Calculated properties

Crystal & Space group & Case & Theory & Remark & Highest phonon wavenumber at q = 0 (without LO–TO splitting) [cm^-1] & expt. \\
\hline
SrClI & Pnma & - & rVV10 & without LO-TO splitting & 184 & - \\
ordered Cd₀.₆Zn₀.₄Te & #119 & - & PET-OMAD-S (machine-learned potential) & without LO-TO splitting & 187 & - \\
SrSnSeTe & #25 & - & SevenNet-0 (machine-learned potential) & without LO-TO splitting & 115 & - \\
AgInSn & #38 & - & PET-OMat-S (machine-learned potential) & doubtful: it relaxed to a cell whose proportions differ from the given one's by over 8%; without LO-TO splitting & 120 & - \\
SiS₂ (silicon disulfide) & #72 & at a pressure of 6 GPa & rVV10 & without LO-TO splitting & 616 & SiS2 (bulk chain structure of edge-sharing tetrahedra, Ibam) at ambient pressure: highest zone-centre phonon 630 cm⁻¹ (Raman) \\
Y₃Au₂Ga & #123 & under uniaxial strain of +1.5% in the [100] direction, other dimensions fixed & DFT-PBEsol & without LO-TO splitting & 165 & - \\
Ba₂CaPbS₄ & #10 & - & PET-OMat-S (machine-learned potential) & without LO-TO splitting & 235 & - \\
K₂HgSnSe₄ & #121 & (001) plane strained biaxially by +3% & hybrid DFT (HSE06) & without LO-TO splitting & 242 & - \\
BeSiAs₂ & #33 & - & SevenNet-0 (machine-learned potential) & without LO-TO splitting & 447 & - \\
Pb₃ZnSTe₃ & #160 & constrained to the Pb₃CdSTe₃ lattice & DFT (r2SCAN) & doubtful: the cells may differ in a second way, such as a distortion that only some of them made, so their differences needn't come from the stated change; without LO-TO splitting & 192 & - \\
V4In3 & P6/mmm & on the lattice of Ti4In3 & MACE-MPA-0 (machine-learned potential) & without LO-TO splitting & 246 & - \\
ε-indium monoselenide & - & under uniaxial strain of +2.4% in the [0001] direction, other dimensions fixed & r2SCAN+D3(BJ) & without LO-TO splitting & 227 & unstrained InSe (P-6m2): highest zone-centre phonon 226 cm⁻¹ (Raman scattering) \\
trigonal selenium & #152 & +1% uniaxial strain parallel to [0001] & rVV10 & without LO-TO splitting & 190 & unstrained Se (P3221): highest zone-centre phonon 237 cm⁻¹ (Raman-active A1 mode) \\
CsCuCl₂ & #166 & - & DFT (r2SCAN) & without LO-TO splitting & 418 & - \\
L10 AuCu & - & -0.8% uniaxial strain parallel to [001] & PET-OMat-S (machine-learned potential) & without LO-TO splitting & 188 & - \\
Zr₄PtAg & #123 & - & EAM (force field) & without LO-TO splitting & 187 & - \\
InGaAs2 & Cm & -0.75% biaxial strain in the (001) plane & MACE-MPA-0 (machine-learned potential) & without LO-TO splitting & 236 & - \\
Ti₃ReNi₂ & #123 & +3% uniaxial strain parallel to [100] & DFT (r2SCAN) & without LO-TO splitting & 318 & - \\
Y₂IrNi₃ & #166 & - & HISS+SOC & without LO-TO splitting & 267 & - \\
Ag₅In & #189 & - & AM05 & without LO-TO splitting & 185 & - \\
ordered Cd₀.₅Hg₀.₅S & #160 & at a pressure of 4.5 GPa & HISS & without LO-TO splitting & 333 & - \\
In₄NPAs₂ & #156 & - & hybrid DFT (HSE06) & without LO-TO splitting & 512 & - \\
BeZnTe2 & Pmc21 & - & DFT-PBEsol & without LO-TO splitting & 474 & - \\
SnPbGe₄ & #44 & [010], [100] shear strain component = +6.75% & DFT-PBEsol & without LO-TO splitting & 267 & - \\
ordered Ba₀.₈Ca₀.₂Te & #139 & (110) plane strained biaxially by +0.8% & hybrid DFT (HSE06) & without LO-TO splitting & 160 & - \\
GeSi2N4 & Fd-3m & at 5 GPa & DFT (r2SCAN) & without LO-TO splitting & 977 & - \\
YIn2S3 & P-3m1 & - & DFT (r2SCAN) & without LO-TO splitting & 260 & - \\
KIF₂ & #194 & (10-10) plane strained biaxially by -3% & WC & without LO-TO splitting & 478 & - \\
In₂Ge₂ScGaTe₆ & #5 & - & DFT (r2SCAN) & without LO-TO splitting & 195 & - \\
MnTiF₆ (manganese(II) hexafluorotitanate) & #225 & +2% uniaxial strain parallel to [111] & MACE-MPA-0 (machine-learned potential) & without LO-TO splitting & 625 & - \\
Al₃N₂As & #119 & - & hybrid DFT (HSE06) & without LO-TO splitting & 651 & - \\
In4AsSb3 & P3m1 & - & PET-OMat-S (machine-learned potential) & without LO-TO splitting & 191 & - \\